Al1 As1 B1 N1(112̄0) in R3m, 4.9 Å thick film by DFT-PBEsol → mean distance to the nearest neighbour 1.712 Å, distance between the film's outermost nuclei 3.877 Å, shortest distance between two atoms 1.409 Å
NaCl-type barium monoselenide(110), 13.9 Å thick film by DFT-r2SCAN → electron affinity 1.96 eV; vs experiment: BaSe (cubic, Fm-3m): electron affinity 0.95 eV (298 K)
Janus PtSSe in P3m1, sheet, 1 layer by DFT (LDA) (remark: doubtful) → ionization energy 6.54 eV
GeSiO4 in I41md, (110) surface, 8.6 Å film by PBEsol+D3(BJ) → electron affinity 5.43 eV
Zn4SSe2Te in P3m1, (11-20) surface, 8.0 Å film by DFT-PBEsol → mean distance to the nearest neighbour 2.368 Å, distance between the film's outermost nuclei 7.021 Å, shortest distance between two atoms 2.241 Å
Ti2CN in Pmmn by DFT-PBE → density of states within about 0.2 eV of the Fermi level 0.284 states/eV per atom
Ga1 Nb1 Si2(001) in P2₁, 5.0 Å thick film by DFT-PBEsol (remark: doubtful) → density of states within about 0.2 eV of the Fermi level 0.400 states/eV per atom
C3 Hf2 N1 Zr2 in R3̄m, neutral vacant N site, 32-atom supercell by DFT-PBEsol → density of states within about 0.4 eV of the Fermi level 0.188 states/eV per atom
Bi1 Sb1 Se2 Te1 in R3m by r2SCAN+rVV10 → volume 29.9 Å³/atom
β-gallium monoselenide by PET-OMat-S+D3(BJ) (machine-learned potential) → volume 24.6 Å³/atom; vs experiment: volume 24.24 Å³/atom (diffraction)
Mg2 O3 Zn1 in I4/mmm, O-site N (next to 2 Mg and 4 Zn), 6.67% N doping, +0.75% biaxial strain in the (001) plane by DFT-PBE (remark: doubtful) → net spin moment of the cell 0.986 μB
hexagonal barium dichloride by DFT-PBEsol → lattice constant a 7.997 Å, lattice constant c 4.591 Å, density 4.080 g/cm³, mean distance to the nearest neighbour 3.115 Å, mean distance from Ba to its 9 nearest neighbours 3.201 Å; vs experiment: a = 8.113, c = 4.675 Å (hexagonal); BaCl2 (orthorhombic, Pnma): density 3.91 g/cm³